Compound  Symmetry  System  Functional  Result  experiment
FePt3Ni2  P2/m  -  PET-OMat-S (machine-learned potential)  lowest zone-center optical phonon frequency (negative if imaginary) 72.56 cm⁻¹  -
HfNCl  R-3m  +1.5% biaxial strain in the (0001) plane, other dimensions held  PBE+D3(BJ)  lowest zone-center optical phonon frequency (negative if imaginary) 107.2 cm⁻¹; average high-frequency dielectric constant 5.046; polarization-averaged long-wavelength refractive index 2.246; optical birefringence (extraordinary minus ordinary) -0.372  -
CsCl-type RhY  -  -2.25% strain along [001], no Poisson relaxation  GGA-PBEsol  lowest zone-center optical phonon frequency (negative if imaginary) 151.1 cm⁻¹  -
HfO4Zr  No. 115  -  PBE+U  lowest zone-center optical phonon frequency (negative if imaginary) 49.98 cm⁻¹  -
FeMnO6Sr2  No. 123  -  PET-OMat-S (machine-learned potential)  lowest zone-center optical phonon frequency (negative if imaginary) 107.2 cm⁻¹  -
HfRh3  Pm-3m  -3.6% biaxial strain in the (001) plane  rev-vdW-DF2  lowest zone-center optical phonon frequency (negative if imaginary) 120.1 cm⁻¹  -
IMg2Sb  No. 160  -  PBE+D3(BJ)  lowest zone-center optical phonon frequency (negative if imaginary) 33.43 cm⁻¹  -
Cs2GeI6  No. 225  -3.6% strain along [110], no Poisson relaxation  GGA-PBEsol  lowest zone-center optical phonon frequency (negative if imaginary) 22.05 cm⁻¹  -
Hg2Te3Zn  No. 5  (100)-plane biaxial strain: -1%  PET-OMat-S (machine-learned potential)  lowest zone-center optical phonon frequency (negative if imaginary) 26.00 cm⁻¹  -
InGaPSb  Pmm2  -  MACE-MPA-0 (machine-learned potential)  lowest zone-center optical phonon frequency (negative if imaginary) 62.42 cm⁻¹  -
4H-SiC  P63mc  at 3 GPa  GGA-PBEsol  lowest zone-center optical phonon frequency (negative if imaginary) 188.4 cm⁻¹; average high-frequency dielectric constant 7.148  SiC (4-layer polytype, P63mc) at ambient pressure: electronic permittivity = 6.78 (along c, fit to measured refractive indices)
Cd2Te3Zn  No. 119  uniaxial [001] strain of -1%  bond-order (force field)  lowest zone-center optical phonon frequency (negative if imaginary) 60.24 cm⁻¹  -
Pb2HfSnO6  P4/mmm  -  GGA-PBE  lowest zone-center optical phonon frequency (negative if imaginary) -115.6 cm⁻¹  -
Sn2ZrTiO6  P4mm  -  MACE-MPA-0 (machine-learned potential)  lowest zone-center optical phonon frequency (negative if imaginary) -26.16 cm⁻¹  -
CoPd2Pt  No. 8  -  EAM (force field)  lowest zone-center optical phonon frequency (negative if imaginary) 96.26 cm⁻¹  -
AgBr4Sc  No. 10  -  PBE+D3(BJ)  lowest zone-center optical phonon frequency (negative if imaginary) 34.16 cm⁻¹; average high-frequency dielectric constant 4.570; polarization-averaged long-wavelength refractive index 2.138  -